Simulation summary

- shorted capacitor of wurtzite Al0.67Sc0.33N (0001) on Pt(111) and under Al(111), 8 cation planes thick, ordered alloy with zigzag chains of the rarer cation, fcc Pt and fcc Al strained to fit the film, abrupt single-domain model, polarized toward the top interface: HSE06 band edges on the r2SCAN+rVV10 line-up (remark: this method missed its lab check) electron Schottky barrier height with polarization pointing away from the interface 2.07 eV, Φn (P pointing toward the interface) 1.36 eV, φBp at the interface where P points from the electrode into the film 1.95 eV, Schottky barrier for holes ΦBp (P toward the contact) 2.66 eV
- dissociative electron attachment to gas-phase GeCl₂ yielding GeCl⁻ + Cl: B2GP-PLYP-D3(BJ)//ωB97X-D3(BJ) (remark: not checked against measurements) thermochemical threshold Eth(0 K) 2.80 eV
- the gas-phase reaction TiBr4 + SiH4 → TiHBr3 + SiH3Br: PBE0-D3(BJ) (remark: not checked against measurements) ΔH_298K for the reaction 96.1 kJ/mol, reaction entropy ΔSr (298 K, 1 bar) 36 J/(mol K)
- additional NH on Mo(110) already covered with 7.1 NH/nm², 1.12 nm² cell: RPBE//rev-vdW-DF2 (remark: the same calculation in rev-vdW-DF2 missed its lab check on clean surfaces; the layer rearranges into a higher form than its reference, and a lower one may exist; the layer has a lower arrangement that the search missed; the search may have missed a lower arrangement of the layer) formation energy (reference species: NH₃(g), H₂(g)) -0.50 eV, change in adsorption energy relative to the clean surface (positive = weaker binding) 0.47 eV
- Mo₃Al (Pm3̄n, no. 223), freestanding 0.42-nm-diameter nanowire oriented along the [111] direction, 8 atoms per repeat, as Al2Mo6: PBEsol on rescaled r2SCAN geometries (remark: not checked against measurements; partly reconstructed from the ideal cut) formation energy per atom relative to the parent bulk crystal at 0 K 2.679 eV per atom, energy relative to bulk, normalised to the nominal surface area (T = 0 K) 3.04 J/m2
- 3-cation-layer free-standing (0001) slab of hexagonal wurtzite AlN (P63mc), 2×2 cell, with 3 × (OH⁻ added on the positive face and H⁺ added on the negative face) per 33 Å² cell: one-shot HSE06 on r2SCAN+rVV10 orbitals and geometries (remark: not checked against measurements; sensitive to the arrangement of H; the k-mesh can miss a band edge) electron affinity from the bulk CBM at the positive polar surface 0.44 eV, bulk-based EA of the negatively polarized surface -0.40 eV
- D022 Al₃Nb, D022 structure: DFT (PBEsol) lattice parameter along the a axis 3.823 Å, unit-cell edge length c 8.5681 Å; vs measured: a = 3.845, c = 8.601 Å (diffraction)
- diamond cubic Si (Fd3̄m, no. 227), defect pair of iron in an interstitial position and a substitutional boron atom, charge +1, spin 2, about Cs symmetry, nucleus: B with 4 Si at 2.10 to 2.17 Å and 1 Fe at 2.17 Å, part of the defect, 2.17 Å from the atom with the most spin: HSE06 hybrid DFT (remark: in a test radical the isotropic part was over 25% off the all-electron value) isotropic ¹¹B hyperfine coupling constant -4.57 MHz, dipolar hyperfine coupling T of ¹¹B (A∥ = a_iso + 2T) 0.69 MHz